Calculated properties

Q: What does r2SCAN give for Ag3Sn [Pm-3m]?
A: The enthalpy of formation is 0.04 eV atom⁻¹.
Measurements on Ag3Sn (Pmmn) find a formation enthalpy of -18.76 kJ/mol (298.15 K, solid-state EMF at 327-427 K).

Q: What does r2SCAN give for AlB2-type scandium diboride [P6/mmm]?
A: The minimum over directions of the r2SCAN phonon-limited resistivity ρ at room temperature is 8.42 uOhm cm, the r2SCAN electrical resistivity anisotropy ratio (max/min) is 1.11, the phonon-limited resistivity at 77 K from the Ziman formula (r2SCAN) is 0.22 uOhm cm, the phonon-limited temperature coefficient of resistivity α (300 K) is 0.56 % per K, the r2SCAN Drude scattering time τ at room temperature is 18.1 fs and the intraband plasma energy at the r2SCAN level is 5.57 eV.

Q: What does anisotropic Eliashberg theory in PBEsol give for La2InBi4 [P-4m2]?
A: The superconducting transition temperature from anisotropic Eliashberg theory is 0.0 K.

Q: What does r2SCAN give for IrTe [R-3m]?
A: The crystal density is 11.52 g/cm³, the ΔE vs. competing phases is 336 meV atom⁻¹, the E_coh is 4.62 eV atom⁻¹ and the DOS at E_F is 0.91 per eV per atom.